Calculated properties

| Compound | Symmetry | System | Functional | Remark | Calculated band gap [eV] | lab value |
|---|---|---|---|---|---|---|
| Ruddlesden-Popper Sr₂SnO₄ | I4/mmm | - | DD-RSH-CAM | - | 5.90 | Sr2SnO4 (Cmce): optical gap = 4.6 eV (roughly, at an unstated temperature, by optical absorption) |
| SrMgCoGa₂ | P4/mmm | non-spin-polarized | mBEEF | - | 0.00 | - |
| ordered Hf₀.₅Zr₀.₅Fe₂ | F4̄3m | uniaxial strain ε = +1% along [001] | HSE06 | - | 0.00 | - |
| BaBi₂HfO₆ | R3 | - | HSE06 | - | 4.09 | - |
| Li₃Y₃Pd₂PtSi₃ | Cm | Cm-ordered | LDA | - | 0.74 | - |
| C₄O₂S₄ | P2₁/c | under 1 GPa pressure | HISS | - | 3.85 | - |
| Ru₂In₃Pb | Pmma | - | HSE06 | - | 0.00 | - |
| MgLi₂GeS₄ | I4̄2m | - | HSE06 | - | 3.87 | - |
| Fe₃AlInSi₃ | P1̄ | (001) biaxial strain, ε = -1% | GW (G0W0@HSE06) | doubtful | 1.16 | - |
| CsMg4SbP2 | P4/mmm | - | CAM-B3LYP | - | 4.28 | - |
| ZnSe | Fm3̄m | - | HSE06 | - | 0.00 | ZnSe (zincblende, F-43m): band gap = 2.67 eV |
| ordered Ga₀.₆₂₅Al₀.₃₇₅As | Cm | under 2 GPa pressure | PBE0@PBE | - | 2.36 | - |
| SrMoO₄ | I4/mcm | - | HSE06 | - | 4.24 | - |
| Pb₇Se₃Te₄ | R3̄m | R3̄m configuration, 43% heteroatomic pairs | r²SCAN | - | 0.91 | - |
| Sr₂TaNbN₂O₄ | P4cc | under 2.5 GPa pressure | HSE06 | - | 2.64 | - |
| PtPdGe2Si2 | R-3m | - | PBEsol+DMFT | - | 0.00 | - |
| WTaSe₄ | Cmm2 | - | MN12-L | - | 0.00 | - |
| EuAgAl₃ | I4mm | - | HSE06 | - | 0.00 | - |
| FrKNaP | P-3m1 | - | HSE06 | - | 0.38 | - |
| C₁₇H₁₅NO₄ | P1 | under 6 GPa pressure | PBEsol+D3(BJ) | - | 2.08 | - |
| IrRh₂Co₂Pt₃ | Fmmm | - | PBEsol | - | 0.00 | - |
| GaBiSe2Te | P3m1 | - | r2SCAN+D3(BJ) | - | 0.00 | - |
| Ga₃BP₄ | I4̄2m | Fmm2-ordered | HSE06 | - | 1.91 | - |
| HfCoGe₂ | P4/nmm | - | HSEsol | - | 0.00 | - |
| Ti₃Pt₂NiSi₃ | Imm2 | - | HSE06 | - | 1.25 | - |
| SnPt₂S₃Se₃ | P3m1 | (0001) biaxial strain, ε = -1.6% | DD-RSH-CAM+SOC | - | 1.10 | - |
| Fe₃Co₄Ni₃ | P3m1 | - | r²SCAN | - | 0.00 | - |
| CaF₂ | Fm3̄m | (110) biaxial strain, ε = -3% | HSE06 | - | 9.44 | unstrained CaF2 (Fm-3m): band gap = 12.6 eV |
| chalcopyrite CuBSe2 | I-42d | -4.5% biaxial strain in the (001) plane, other dimensions held | r²SCAN | - | 1.83 | - |
| HfTaSe₄ | P3̄m1 | (0001) biaxial strain, ε = +0.5% | rev-vdW-DF2 | - | 0.00 | - |
| Ta2MnS2Se4 | P3m1 | spins ferromagnetic | HSE06 | - | 0.00 | - |
| B2 MgY | Pm3̄m | - | LDA | - | 0.00 | - |